First-principles data

InGa4P5 (space group I-4m2) by PBEsol → cell volume per atom 21.1 Å³ per atom
Pt₆SiGe₃ (space group C2/m, #12), -0.8% uniaxial strain along [100] by PBEsol → cell volume per atom 15.6 Å³ per atom
TlLa₂Te (space group Cmcm, #63) by r2SCAN → cell volume per atom 33.8 Å³ per atom
InBN2 (space group P-4m2), at 1.5 GPa by r2SCAN → cell volume per atom 10.0 Å³ per atom
Ga2Al3P2Sb3 (space group R3m) by r2SCAN → cell volume per atom 25.5 Å³ per atom
AlInSiS (space group Cc) by LDA → cell volume per atom 23.4 Å³ per atom
GaB₃As₂BiSb (space group Cm, #8) by HSE06 → cell volume per atom 18.7 Å³ per atom
Zr2V2CN (space group P2/m) by HSE06 → cell volume per atom 13.3 Å³ per atom
GaIn₂Na₃O₆ (space group P-31m, #162) by r2SCAN+rVV10+SOC → cell volume per atom 11.8 Å³ per atom
SnZnSe₃ (space group R-3, #148) by LDA → cell volume per atom 23.4 Å³ per atom
ZrHf₃ (space group Pmm2, #25) by SOGGA → cell volume per atom 21.7 Å³ per atom
NbTaHfC₃ (space group Imm2, #44) by SevenNet-0 (machine-learned potential) → cell volume per atom 11.7 Å³ per atom
Al₄Ga₂PdLa (space group P4/mmm, #123) by PET-MAD-S 1.6 (machine-learned potential) → cell volume per atom 18.8 Å³ per atom
B3GaP4 (space group P3m1) by LDA → cell volume per atom 13.2 Å³ per atom
Ga₂PAs (space group Pmc2₁, #26) by PBEsol+D3(BJ) → cell volume per atom 21.2 Å³ per atom
InCu₂ (space group Cmcm, #63), at 8 GPa by PBEsol → cell volume per atom 13.8 Å³ per atom
MoSi2-type Au₂Al (space group I4/mmm, #139) by EAM (force field) → cell volume per atom 17.4 Å³ per atom
Hg₂SeTe (space group P3m1, #156), +1.5% uniaxial strain along [1-100] by rev-vdW-DF2 → cell volume per atom 33.8 Å³ per atom
Sc3Co2Zn (space group P4/mmm) by N12 → cell volume per atom 15.8 Å³ per atom
LiCuAl2O4 (space group R-3m), 2 + 2 superlattice by HSE06 → cell volume per atom 9.8 Å³ per atom
antiperovskite Sc₃BPb by LDA → cell volume per atom 19.2 Å³ per atom; vs experimental value: volume = 19.75 Å³/atom (diffraction)
MnP-type NiSi (space group Pnma, #62), +4.5% biaxial strain in the (001) plane by LDA → cell volume per atom 11.9 Å³ per atom; vs experimental value: unstrained NiSi (Pnma): volume = 12.09 Å³/atom (diffraction)
NaCs₂AsBr₆ (space group Fm-3m, #225) by HSE06 → cell volume per atom 35.0 Å³ per atom
Si7C (space group Amm2) by HISS → cell volume per atom 17.2 Å³ per atom
GaAlZn₃CdNa₂Se₈ (space group P1, #1) by HSE06 → cell volume per atom 25.8 Å³ per atom
Ag₄PtPdY₆ (space group I4/mmm, #139) by r2SCAN+SOC → cell volume per atom 22.9 Å³ per atom
AuAgS₂ (space group C2/m, #12) by r2SCAN → cell volume per atom 21.1 Å³ per atom
YGe2 (space group P6/mmm) by PBEsol → cell volume per atom 20.9 Å³ per atom
NbTiCN (space group Pmm2, #25) by r2SCAN → cell volume per atom 10.8 Å³ per atom
tetragonal LaVO4 (space group I41/amd) by r2SCAN → cell volume per atom 15.2 Å³ per atom; vs experimental value: LaVO4 (P21/c): volume = 13.91 Å³/atom (diffraction)
Sc₂SrBaTe₆ (space group Cm, #8) by r2SCAN → cell volume per atom 37.9 Å³ per atom
NaBrF₂ (space group P6₃/mmc, #194), at 12 GPa by PBEsol → cell volume per atom 14.3 Å³ per atom